Calculated properties

Formula	Space group	System	Theory	Atomic volume [Å^3/atom]	observed
Sc₂HfN₃	I4/mmm	-	DFT (PBEsol)	11.2	-
cubic TaC	-	+0.8% (110) biaxial strain	r2SCAN meta-GGA	11.2	unstrained TaC (Fm-3m): volume 11.04 Å³/atom (diffraction)
CaRu₂GeAs	I4mm	-0.5% (100) biaxial strain	r2SCAN meta-GGA	17.9	-
Ca₂LaNi	P4mm	-	DFT (PBEsol)	29.4	-
In₂WO₆	P3̄1m	-	HSE06 hybrid DFT	11.7	-
vulcanite CuTe	-	+3% (001) biaxial strain	r²SCAN+D3(BJ)	23.0	unstrained CuTe (Pmmn): volume 21.37 Å³/atom (diffraction)
Ti2V3Cu	R-3m	-	HSE12	14.1	-
K₂Na₄BiAs	Pmm2	-	HSE06 hybrid DFT	33.2	-
Zr₄PdPtSi₄	C2/m	-	HSE06 hybrid DFT	16.8	-
TiGe3O8	C222	-	optB88-vdW	11.3	-
alpha-TeO2	P41212	+2.4% uniaxial strain along [100]	MACE-MPA-0 (machine-learned potential)	16.2	unstrained TeO2 (P41212): volume 14.66 Å³/atom (diffraction)
BaPdAgGa	R3m	-	HISS+SOC	25.4	-